First-principles data

HfZrSi2O8 (I-4) was studied in DFT-PBEsol, where its volume equals 10 Å³ per atom.
Within LAK, orthorhombic Zr₃GeO₈ (Pmmm, No. 47) is found to have a volume of 12 Å³ per atom. Measurements on Zr3GeO8 (I-42m) find a volume of 10.91 Å³/atom (diffraction).
Sr4RhTaO8 (C2/m) was studied in DFT-PBEsol, where its volume equals 14 Å³ per atom.
tetragonal WNi (P4/mmm, No. 123) (under biaxial strain of +0.8% in the (001) plane) was studied in rSCAN, where its volume equals 13 Å³ per atom.